Computed values

## CaV4O11 in Cmcm, (010) surface
DFT-r2SCAN results
surface energy per unit area: 0.3 J m-2

## hexagonal WRu3 in P6_3/mmc
DFT-r2SCAN results
bulk modulus B0: 335 GPa

## rhombohedral tantalum carbosulfide in R-3m
DFT (LDA) results
volume per atom: 15 Å3/atom

## Hf3SiN in Cmcm
DFT-r2SCAN results
net magnetic moment μ: 0.0 μ_B/atom

## triclinic Te3SeO8 in P-1
r2SCAN+D4 results
ε(0): 18

## tetragonal InPS4 in I-4
r2SCAN, static, by perturbation theory results
maximum co-polarised NLO coefficient d in the static limit: 34.59 pm/V
powder-averaged static SHG coefficient: 25.32 pm/V

## monoclinic NiPd3O8 in C2/m
DFT-r2SCAN results
crystal density: 7.02 g/cm³
formation energy with respect to competing phases: 42 meV per atom
cohesive energy Ec: 3.83 eV/atom

## 4H-gallium(III) phosphide
TASK results
calculated Eg^dir − Eg (TASK): 0.10 eV

## α-LiSiON
DFT-r2SCAN results
crystal density: 2.76 g/cm³
formation energy with respect to competing phases: -15 meV per atom
cohesive energy Ec: 5.51 eV/atom

## Zn2AuGaTe4 in I-42m
r2SCAN+rVV10 results
volume per atom: 29 Å3/atom

## K3Sr5ThF17 in Pm
DFT-r2SCAN results
volume per atom: 16 Å3/atom

## rhombohedral MgZr2SnSe6 in R3, start: r²SCAN, carriers: electrons
G₀W₀@r2SCAN, with spin-orbit coupling where it matters, at 300 K results
G0W0 electron density-of-states effective mass: 3.15 m_0

## cubic calcium peroxide in Pa-3
r2SCAN+rVV10 results
crystal density: 3.05 g/cm³
formation energy with respect to competing phases: 76 meV per atom
cohesive energy Ec: 4.79 eV/atom
lab value: CaO2 (I4/mmm): density 3.23 g/cm³

## trigonal TmGeO(10-12) surface in P-3m1
DFT-r2SCAN results
surface energy per unit area: 1.0 J m-2

## orthorhombic CaZrO3 in Pnma
r2SCAN, quasi-harmonic to first order results
r²SCAN linear thermal expansion coefficient αc at room temperature: 10.5 ppm/K
lab value: linear thermal expansion coefficient 15.1 10⁻⁶/K (along c, 298 to 1675 K, high-temperature X-ray diffraction)

## post-perovskite CaPtO3, temperature: 300
DFT-HSE06 results
component of the lattice thermal conductivity tensor along c at room temperature (DFT-HSE06, BTE): 22.06 W m-1 K-1